Simulation summary

Mg3ZnO4 (space group #47), -3% axial strain in the [100] direction by PET-MAD-S 1.6 (machine-learned potential) => strain energy Es 8.526 meV per atom, σ_uniaxial (tensile > 0) -9.943 GPa
calcite-type magnesium carbonate by PBE => volume 9.6 A^3/atom; vs measured: volume = 9.32 Å³/atom (diffraction)
alpha-GaPO4 (space group P3121), -2% biaxial strain in the (0001) plane by PBE => strain energy Es 3.058 meV per atom, avg. in-plane stress (+ = tension) -1.483 GPa
LiMg6CrO8 (space group #123) by PBE => net magnetization 0.19 Bohr magnetons per atom
BST50 (BaSrTi2O6) (space group #6), +2.4% (100) biaxial strain by rigid-ion Morse (force field) (remark: doubtful) => strain energy Es 9.386 meV per atom, avg. in-plane stress (+ = tension) 4.853 GPa
zinc zirconate (ZnZrO3) (space group #161) by PBEsol => theoretical bandgap energy 3.72 eV
Ba3SrTa2O9 (space group P-3m1), +1% biaxial strain in the (11-20) plane by SevenNet-l3i5 (machine-learned potential) => strain energy Es 1.557 meV per atom, avg. in-plane stress (+ = tension) 1.533 GPa
KCaCO3F (space group P-6m2), -3.6% biaxial strain in the (0001) plane, other dimensions held by PBEsol => theoretical minimum direct band gap 4.499 eV
half-Heusler TiPtGe (space group F-43m) by PBE (remark: without LO-TO splitting) => highest phonon wavenumber at q = 0 (without LO–TO splitting) 237 1/cm
SnSSe, ultrathin sheet, -0.75% in-plane uniaxial strain perpendicular to the shortest lattice vector by PBEsol+D3(BJ) => theoretical bandgap energy 0.81 eV
SnGeO2 (space group #129) by LDA => ΔHf -1.41 eV atom⁻¹
Mn3PbSO8 (space group #43) by r²SCAN => largest on-site spin moment 4.420 μB
Hf3Si3N8 (space group #146) by PBE0@PBE => theoretical minimum direct band gap 4.772 eV
AsTaF8 (space group #65), at 0.5 GPa by PBE+D3(BJ) => lattice constant a 5.915 angstrom, unit cell dimension b 7.372 angstrom, cell length c 6.796 angstrom, theoretical density 4.571 g/cm^3, average nearest-neighbor distance 1.905 angstrom, distance from tantalum to the closest atom in its first coordination shell 1.891 angstrom
antimony (Sb) (space group #221), at 1 GPa by MACE-MPA-0 (machine-learned potential) => volume 29.3 A^3/atom; vs measured: Sb (Pm-3m) at ambient pressure: volume = 31.55 Å³/atom (diffraction)
half-Heusler MgNiBi (space group F-43m), at 1 GPa by LDA => D(E) averaged from about 0.2 eV below to about 0.2 eV above EF 0.485 states/eV per atom, mean carrier speed at the Fermi energy 6.597 10⁵ m/s
Hf2ZrSe6 (space group #164), -0.8% (0001) biaxial strain by r2SCAN+rVV10 => theoretical bandgap energy 0.37 eV
La2YAl3O9 (space group #65), +3% (001) biaxial strain by PBE => lattice constant a 5.508 angstrom, unit cell dimension b 16.51 angstrom, cell length c 3.701 angstrom, theoretical density 5.839 g/cm^3, average nearest-neighbor distance 2.055 angstrom, distance from aluminum to the closest atom in its first coordination shell 1.851 angstrom
ZrPdSi2 (space group #123), in the unit cell of ZrNiSi2 by PBE => average nearest-neighbor distance 2.723 angstrom, mean Pd-site bond distance (CN = 12) 2.745 angstrom
HfZrN2 (space group #123) by PET-MAD-S 1.6 (machine-learned potential) => c44 91.57 GPa, Hill-averaged Poisson ratio 0.253, longitudinal wave speed cL in a polycrystal 6.131 km/s, polycrystalline transverse sound velocity 3.527 km/s, ΘD (elastic) 510.9 K
Cd2VAsO7 (space group #12) by LDA => volume 13.5 A^3/atom
Hf4C3N (space group #221) by PBEsol => D(E) averaged from about 0.2 eV below to about 0.2 eV above EF 0.172 states/eV per atom
WTaCN (space group #6), +4.5% (001) biaxial strain by PBEsol => D(E) averaged from about 0.4 eV below to about 0.4 eV above EF 0.361 states/eV per atom, strain energy Es 91.88 meV per atom, avg. in-plane stress (+ = tension) 28.17 GPa
SrPbRu2O6 (space group #121) by r²SCAN => net magnetization 0.41 Bohr magnetons per atom
NbRu2 (space group #227) by PET-OMat-S (machine-learned potential) => Voigt–Reuss–Hill shear modulus 83.65 GPa, Hill Young's modulus EH 225.7 GPa, c11 331.3 GPa, c12 208.2 GPa, c44 102.8 GPa, Hill-averaged Poisson ratio 0.349
Pb2SnTiO6 (space group Amm2) by PW91 => volume 14.8 A^3/atom
Al5P3As2 (space group #119) by PET-OMat-S (machine-learned potential) => ΔHf -0.56 eV atom⁻¹
B2 MgAg (space group #221) by LDA => D(E) averaged from about 0.2 eV below to about 0.2 eV above EF 0.266 states/eV per atom, mean carrier speed at the Fermi energy 13.25 10⁵ m/s
Ge2PtS3Se3, ultrathin sheet, both in-plane lattice constants changed by +1% by PBE (remark: doubtful) => E_vac − E_VBM 5.62 eV
CsTiICl2 (space group #123), -1.5% axial strain in the [100] direction by revPBE => net magnetization 0.40 Bohr magnetons per atom
hcp platinum (space group #194) by PBE => volume 15.7 A^3/atom; vs measured: Pt (Fm-3m): volume = 15.08 Å³/atom (diffraction)
Gd2Pr3Ni2 (space group #15) by PBE+U => volume 27.7 A^3/atom